Simulation summary

Crystal; Space group; Functional; Volume per atom [A^3/atom]; experiment
VLiF₃; R3c, #161; r2SCAN+U; 11; -
W₂S₅; R3m, #160; r2SCAN+rVV10; 20; -
TaY₂O₅; P1̄, #2; r²SCAN; 14; -
LiCr2Re2F15; C2/c; r2SCAN+U; 12; -
MnCs₂S₂; Ibam, #72; HSE; 33; volume 33.54 Å³/atom (diffraction)
WB2O5; P21/c; r2SCAN+U; 9; -
Bi2FeO5; P-1; r2SCAN+U+rVV10; 13; -
Re₂La₂O₇; Cmc2₁, #36; HSE; 13; -
PdLa₂SiO₆; P2/m, #10; r²SCAN; 14; -
Co₃CrSc₂; P6₃/mmc, #194; rev-vdW-DF2; 13; -
SiBOF5; P21/m; r2SCAN+rVV10; 13; -
Al₄Ni₃NaO₁₂; C2/m, #12; r²SCAN; 10; -
Ta₇B₂; I4̄m2, #119; r²SCAN; 15; -
Sc₂Mg₂O₅; C2/m, #12; r²SCAN; 11; -
RuY₂O₅; Pnma, #62; r²SCAN; 14; -
WRe3C4; P-6m2; r²SCAN; 10; -
Bi₂Ni₄S; C2/m, #12; r2SCAN+rVV10; 17; -
fct PtFe; -; r²SCAN; 14; volume 13.80 Å³/atom (diffraction)
NiRh4Bi5; Cmcm; r2SCAN+rVV10; 20; -
o'-P2O5; Pnma; r2SCAN+rVV10; 11; volume 11.69 Å³/atom (diffraction)
Ag₅S₃; P2₁/m, #11; r2SCAN+rVV10; 19; -
GeMo₂O₇; P2/c, #13; r2SCAN+rVV10; 13; -
V₅LiO₇F; R3m, #160; r2SCAN+U; 11; -
ordered Sn₀.₂₅Ge₀.₂₅Si₀.₅; P6₃mc, #186; r²SCAN; 24; -
VPtSbS₆; P2₁/m, #11; r2SCAN+rVV10; 20; -
YLaSiS₅; P2₁/c, #14; r2SCAN+rVV10; 24; -
RhFe₂Ta; P4/mmm, #123; r²SCAN; 14; -
MgGeBi2; R-3m; r2SCAN+rVV10; 27; -
HfGaScO₅; C2/m, #12; r²SCAN; 14; -
HgGe₂Bi₂; P2₁/m, #11; r2SCAN+rVV10; 28; -
Cr₅C₂Se; Cmmm, #65; r²SCAN; 13; -
AlYB₄; P4/mmm, #123; r²SCAN; 11; -